{"formula": "Mg2PtSi(0001) surface", "sg": "P63/mmc, no. 194", "xc": "DFT (r2SCAN)", "E_surf [J/m²]": 0.9}
{"formula": "Bi12TiO20", "sg": "I23", "case": "(110) surface", "xc": "DFT (r2SCAN)", "remark": "may be polar", "E_surf [J/m²]": 0.7}
{"formula": "3C-silicon carbide", "lab value": "cohesive energy 1185 kJ/mol (zinc blende)", "xc": "diffusion Monte Carlo on cohesion (with LDA's fixed nodes)", "atomisation energy per atom calculated with diffusion QMC [eV/atom]": 6.48}
{"formula": "Ca2Al3Si(10-11) surface", "sg": "P6/mmm, no. 191", "xc": "DFT (r2SCAN)", "E_surf [J/m²]": 1.0}
{"formula": "Lu4CoGe8(101) surface", "sg": "Pmm2, no. 25", "case": "non-spin-polarized", "xc": "DFT (r2SCAN)", "E_surf [J/m²]": 1.2}
{"formula": "cubic cadmium sulfide", "sg": "F-43m, no. 216", "lab value": "volume 24.81 Å³/atom (diffraction)", "xc": "hybrid DFT (HSE06)", "cell volume per atom [Å³ per atom]": 25}
{"formula": "YCu4Al(110) surface", "sg": "Cmmm, no. 65", "xc": "DFT (r2SCAN)", "E_surf [J/m²]": 1.6}
{"formula": "Al11O15N", "sg": "Cm, no. 8", "xc": "the RPA on the volume (on r2SCAN's orbitals)", "equilibrium volume V_0 within the random phase approximation (RPA) [Å³ per atom]": 9.30}
{"formula": "wolframite-type MnMoO4", "sg": "P2/c", "lab value": "MnMoO4 (C2/m): formation enthalpy -1190 kJ/mol (298 K, thermochemical tables)", "xc": "DFT (r2SCAN)", "E_f [eV/atom]": -2.2}
{"formula": "Ta2ZnGa2Al3", "sg": "P-4m2, no. 115", "xc": "DFT (r2SCAN)", "net magnetization [μB/atom]": 0.0}
{"formula": "NiPtF6", "sg": "R-3, no. 148", "lab value": "density 6.35 g/cm³ (LiSbF6 type, powder)", "xc": "r2SCAN+U", "ρ_calc [g cm⁻³]": 6.38, "energy above the lowest-energy combination of other phases [meV/atom]": -80}
{"formula": "Pd3Ge(301) surface", "sg": "I4/mcm, no. 140", "xc": "DFT (r2SCAN)", "E_surf [J/m²]": 1.5}